With DFT-r2SCAN, we obtain for TaV₃Ir₂Co₄ (space group Pmn2₁) an average volume per atom of 12.5 Å^3/atom.

Calculations on LiTaIrAl (space group F-43m) with optB86b-vdW (remark: without LO-TO splitting) yield a highest-frequency Γ mode without LO–TO splitting of 455 cm^-1.

With WC, we obtain for B2 CoFe (space group Pm-3m) a magnetic moment of 2.23 μB/atom. Experiment gives it a saturation moment per atom of 2.35 μB (CuZn type, 0 K, ordered state).

With TASK, we obtain for Al₅As₄Sb (space group Imm2) a calculated smallest valence-to-conduction band gap at the same k-point of 1.805 eV.

Calculations on AgAuNiSb (space group P3m1) with r2SCAN-L yield an average volume per atom of 18.8 Å^3/atom.

With SCAN, we obtain for Ga2AlB2P5 (space group R3m) (+1% uniaxial strain along [0001]) a calculated smallest valence-to-conduction band gap at the same k-point of 1.151 eV.

With DFT-HSE06, we obtain for AgAlSiTe₄ (space group I4̄) (+1.6% uniaxial strain along [001]) an average volume per atom of 31.2 Å^3/atom.

Calculations on Fe₂Al₃ (space group P3̄m1) (on the lattice of Fe2Ga3) with DFT (LDA) (remark: doubtful) yield a magnetocrystalline anisotropy energy (positive for an easy axis) of 0.120 meV atom⁻¹, a MAE density (easy axis if positive) of 1.421 MJ/m³ and a mL (most magnetic element) of 0.061 Bohr magnetons.

With CHGNet 0.3.0 (machine-learned potential), we obtain for RuGaCl₆ (space group R3̄) (+3% biaxial strain in the (0001) plane) an average volume per atom of 23.2 Å^3/atom.

With HSE06+D3, we obtain for C₄H₅NO₄S (space group P1̄) a lattice parameter a of 6.394 Å, a unit-cell edge length b of 7.336 Å, a c-axis lattice parameter of 7.552 Å, a crystallographic density Dx of 1.796 g/cm³, a mean NN distance of 1.201 Å and a distance from nitrogen to the closest atom in its first coordination shell of 1.047 Å. In experiments on it, a = 6.331, b = 7.472, c = 7.715 Å (150 K, X-ray diffraction, on the paper's own axes).

Calculations on Ba₂Ag₄InSi₃ (space group P4̄m2) with PET-OMAD-S (machine-learned potential) yield a minimum optical phonon frequency ω_min at the Γ point (imaginary modes negative) of 52.05 cm^-1.

With OFR2, we obtain for MgTaCo₄Ga₂ (space group P4/mmm) (+2.25% uniaxial strain along [110]) a near-Fermi-level density of states (DOS, window half-width ≈ 0.2 eV) of 0.485 states/eV per atom, a spin polarization near the Fermi level of 62.72 % and a maximum atom-resolved spin moment of 0.412 Bohr magnetons.

Calculations on TiMoPt4 (space group Pmmm) with DFT-r2SCAN yield a crystallographic density Dx of 16.83 g/cm³, a mean NN distance of 2.745 Å, a lattice parameter a of 2.792 Å, a unit-cell edge length b of 3.870 Å, a c-axis lattice parameter of 8.442 Å and an avg. NN distance at the Ti site (12 neighbors) of 2.776 Å.

Calculations on CH₃N₃O₂Se (space group P1̄) (+1.6% biaxial strain in the (010) plane, other dimensions held) with rVV10 yield a reciprocal of the direction-averaged inverse hole effective mass of 3.936 m₀, a strain-induced change in total energy of 0.647 meV atom⁻¹ and a half-trace of the in-plane stress tensor (compression negative) of 0.515 GPa.

With LAK, we obtain for Tl₂LiAlH₆ (space group Fm3̄m) a reciprocal of the direction-averaged inverse hole effective mass of 0.497 m₀ and a median optical transition energy of 5.564 eV.

With DFT-HSE06, we obtain for In₃Ga₂P₄As (space group I4̄m2) (at 1.5 GPa) a lattice parameter a of 4.038 Å, a c-axis lattice parameter of 28.82 Å, a crystallographic density Dx of 4.824 g/cm³, a mean NN distance of 2.451 Å, a distance from arsenic to the closest atom in its first coordination shell of 2.578 Å and a maximum first-shell bond length around arsenic of 2.578 Å.

Calculations on SnSi2 (space group Pmna) with DFT-r2SCAN yield a maximum first-shell bond length around tin of 2.801 Å.

With DFT (LDA), we obtain for MnAuF₆ (space group R3̄) a calculated E_gap of 0.00 eV.

With DFT-HSE06, we obtain for Ta2TiNb12 (space group I4/m) (-2.25% uniaxial strain along [001]) an average volume per atom of 17.7 Å^3/atom.

Calculations on NaCaIrH₆ (space group P4/nmm) with MS-B86bl yield a calculated E_gap of 3.67 eV.

With DFT-r2SCAN, we obtain for Mn₃Pt (space group Pm3̄n) (remark: not the ground state) a magnetic moment of 2.97 μB/atom.

Calculations on GdNiIn₄Ge₂ (space group R3̄m) with MACE-MPA-0 (machine-learned potential) yield a bulk modulus B of 62 GPa.

With mTASK, we obtain for MgZnGa2Al2O8 (space group Imm2) (-1.5% biaxial strain in the (001) plane) an E_onset (α = 10 μm⁻¹) of 6.728 eV, a reflectance R at λ = 589 nm of 6.241 %, a real refractive index (589 nm) of 1.666, an imaginary part of the refractive index at 589 nm of 0.000, a real refractive index (193 nm) of 1.875 and an imaginary part of the refractive index at 193 nm of 0.117.

With DFT-PBEsol, we obtain for Nb₂MnSe₄ (space group C2/m) (spins alternating (110) planes) a magnetic moment of 0.00 μB/atom.

With optB88-vdW, we obtain for Y₂CuAgSe₄ (space group C2/m) (C2/m order with 100% unlike pairs) (remark: doubtful: it includes the strain energy of another functional's geometry) a configurational energy (Pm ordering taken as zero) of 4.062 meV atom⁻¹.

With rev-vdW-DF2, we obtain for Ge₄SiC₅ (space group R3m) (at 4 GPa) an average volume per atom of 12.2 Å^3/atom.

With rev-vdW-DF2, we obtain for V₂MoSe₂Te₄ (space group P3m1) an enthalpy of formation of -0.38 eV atom⁻¹.

With PBEsol+DMFT, we obtain for Ni₄SnSb (space group P4mm) a calculated E_gap of 0.00 eV.

Calculations on Pu₂O₂Te (space group P3̄m1) with DFT-r2SCAN yield an average volume per atom of 20.5 Å^3/atom.

Calculations on MoZn₅ (space group P6̄2m) with DFT-r2SCAN yield a crystallographic density Dx of 8.238 g/cm³, a mean NN distance of 2.591 Å, a lattice parameter a of 4.920 Å, a c-axis lattice parameter of 4.066 Å and an avg. NN distance at the Zn site (12 neighbors) of 2.720 Å.

With DFT-r2SCAN, we obtain for zinc metasilicate (ZnSiO₃) (space group Ibam) (+1% uniaxial strain along [001]) a lattice parameter a of 9.348 Å, a unit-cell edge length b of 10.77 Å, a c-axis lattice parameter of 5.530 Å, a crystallographic density Dx of 3.374 g/cm³, a mean NN distance of 1.685 Å and a distance from silicon to the closest atom in its first coordination shell of 1.618 Å. In experiments on unstrained ZnSiO3 (amorphous), the density is 3.86 g/cm³ (glass).

Calculations on XeC2O4F2 (space group C2/m) with HSE06+D3(BJ) yield a CBM effective mass of 2.15 m₀.